Calculated properties

PBEsol predicts that Fe$_4$HfMg [No. 216] has a bulk modulus of 167 GPa. PBEsol predicts that Zn$_4$S$_2$SeTe [No. 160] has a bulk modulus of 65 GPa. HISS gives InB$_2$P$_2$Sb [No. 156] a bulk modulus of 106 GPa. EAM (force field) gives Ni$_2$AgAu$_3$ [No. 123] a bulk modulus of 140 GPa. PET-OMAD-S (machine-learned potential) gives PtCu2Al [P4/mmm] a bulk modulus of 173 GPa. PBEsol predicts that LiNbO3-type TiMgO$_3$ has a bulk modulus of 173 GPa. Measurements on TiMgO3 (R-3) find a bulk modulus of 161 GPa (single crystal, high-pressure single-crystal X-ray diffraction). PET-MAD-S 1.6 (machine-learned potential) gives TlK$_3$F$_4$ [No. 221] a bulk modulus of 35 GPa. HSE12s gives LaBaO [No. 129] a bulk modulus of 22 GPa. PET-MAD-S 1.6 (machine-learned potential) gives Sr$_2$NF [No. 166] a bulk modulus of 57 GPa. HSE06 gives GaCuHf$_4$ [No. 97] a bulk modulus of 119 GPa. SevenNet-l3i5 (machine-learned potential) predicts that LaRu2Ga2B [P4/mmm] has a bulk modulus of 123 GPa. PBEsol gives ScZnAsO [R-3m] a bulk modulus of 102 GPa.